DFT results

We ran r2SCAN on Fe2Co5Si (space group Pbam) and found that its V/N is 11 Å3/atom.
When Sc3Bi2Te (space group I4/mmm) is calculated with r2SCAN, the V/N is 27 Å3/atom.
We ran r2SCAN on Zn8NiTa15N32 (space group C2) and found that its V/N is 12 Å3/atom.
We ran r2SCAN+rVV10 on rubidium cadmium bromide (space group Pnma) and found that its V/N is 31 Å3/atom.
When Y3ScO (space group Pm-3m) (non-spin-polarized) is calculated with r2SCAN+rVV10, the V/N is 23 Å3/atom.
We ran HSE06 on ordered MgGeAs1.5P0.5 (space group C2) and found that its V/N is 24 Å3/atom.
When SrPd2Ga5 (space group Immm) is calculated with r2SCAN, the V/N is 19 Å3/atom.
We ran r2SCAN+rVV10 on Cs4SBr2 (space group I41/amd) and found that its V/N is 46 Å3/atom.
When Zr2Fe12P7 (space group P-6) is calculated with r2SCAN, the V/N is 12 Å3/atom. In experiments on it, the volume is 12.00 Å³/atom (diffraction).
We ran r2SCAN on AgCO2N3 (space group Pbcm) and found that its V/N is 14 Å3/atom.
When LiMgPdSn (space group F-43m) is calculated with r2SCAN, the V/N is 17 Å3/atom. Measurements on LiMgPdSn (F-43m) find a volume of 16.54 Å³/atom (diffraction).
We ran r2SCAN on ZrNi5B2 (space group C2/m) and found that its V/N is 11 Å3/atom.